{"formula": "orthorhombic BeZn₃Se₂Te₂", "sg": "No. 25", "case": "under an applied pressure of 3 GPa", "xc": "DFT (r2SCAN)", "calculated E_g [eV]": 2.05}
{"formula": "orthorhombic Rh₅Sn", "sg": "No. 65", "xc": "hybrid DFT (HSE06)", "calculated E_g [eV]": 0.00}
{"formula": "rhombohedral YInSe₃", "sg": "No. 161", "xc": "BEEF-vdW", "calculated E_g [eV]": 0.97}
{"formula": "Ag2CdGeSe4", "sg": "I-42m", "case": "on the lattice of Ag2CdSnSe4", "xc": "hybrid DFT (HSE06)", "calculated E_g [eV]": 0.75}
{"formula": "orthorhombic Ti₄PdAu", "sg": "No. 65", "xc": "LAK", "calculated E_g [eV]": 0.00}
{"formula": "tetragonal CdPb₄Te₅", "sg": "No. 139", "xc": "HSEsol", "calculated E_g [eV]": 0.56}
{"formula": "InGa3N4", "sg": "Amm2", "case": "+1% biaxial strain in the (001) plane", "experimental value": "In0.25Ga0.75N (alloy, wurtzite, P63mc): band gap = 2.71 eV (film, spectroscopic ellipsometry)", "xc": "WC", "calculated E_g [eV]": 0.77}
{"formula": "In4SiGeS2Te4", "sg": "Amm2", "xc": "hybrid DFT (HSE06)", "calculated E_g [eV]": 0.00}
{"formula": "orthorhombic ScIn₂AlN₄", "sg": "No. 38", "case": "under an applied pressure of 12 GPa", "xc": "PBE0", "calculated E_g [eV]": 3.34}
{"formula": "rhombohedral TiF", "sg": "No. 166", "case": "(0001) plane strained biaxially by +1%", "xc": "HSE06+D3(BJ)", "calculated E_g [eV]": 0.00}
{"formula": "monoclinic In₄Se₅S", "sg": "No. 8", "case": "under uniaxial strain of +1.2% in the [010] direction", "xc": "optB88-vdW", "calculated E_g [eV]": 0.49}
{"formula": "tetragonal Y₂PtAu", "sg": "No. 123", "xc": "HISS", "calculated E_g [eV]": 0.00}
{"formula": "orthorhombic InGaGe₂O₇", "sg": "No. 74", "xc": "hybrid DFT (HSE06)", "calculated E_g [eV]": 2.88}
{"formula": "tetragonal Sr₃PbS₄", "sg": "No. 123", "xc": "DFT-PBEsol", "calculated E_g [eV]": 1.29}
{"formula": "tetragonal SrHg₃Ga", "sg": "No. 107", "case": "under uniaxial strain of +0.75% in the [100] direction", "xc": "hybrid DFT (HSE06)", "calculated E_g [eV]": 0.00}
{"formula": "GaAl2As2Sb", "sg": "I-4m2", "xc": "DFT-PBEsol", "calculated E_g [eV]": 0.89}
{"formula": "cubic NaSrAs", "sg": "No. 216", "xc": "DD-PBE0", "calculated E_g [eV]": 2.08}
{"formula": "orthorhombic NbMo₂Si₆", "sg": "No. 21", "case": "+2% (001) biaxial strain, out-of-plane dimension fixed", "xc": "DFT-PBEsol", "calculated E_g [eV]": 0.00}
{"formula": "tetragonal MgZn₂S₃", "sg": "No. 119", "xc": "GW (G₀W₀@r²SCAN)", "calculated E_g [eV]": 3.97}
{"formula": "tetragonal RhNiHg₂", "sg": "No. 123", "xc": "vdW-DF3-opt2", "calculated E_g [eV]": 0.00}
{"formula": "chalcopyrite ZnGeAs₂", "case": "uniaxial strain ∥ [100]: -3%, transverse dimensions constant", "experimental value": "unstrained ZnGeAs2 (chalcopyrite, I-42d): band gap = 1.15 eV (300 K)", "xc": "DD-r²SCANH", "calculated E_g [eV]": 1.06}
{"formula": "rhombohedral Sc₂Ga₂AlN₅", "sg": "No. 160", "xc": "HISS", "calculated E_g [eV]": 3.19}
{"formula": "trigonal EuMn₂P₂", "sg": "No. 164", "experimental value": "EuMn2P2 (trigonal CaAl2Si2-type, P-3m1): band gap = 0.68 eV (single crystal, 300 K, FTIR transmission)", "xc": "LDA+U", "calculated E_g [eV]": 0.00}
{"formula": "NbHf5C6", "sg": "P-3m1", "xc": "r²SCAN+SOC", "calculated E_g [eV]": 0.00}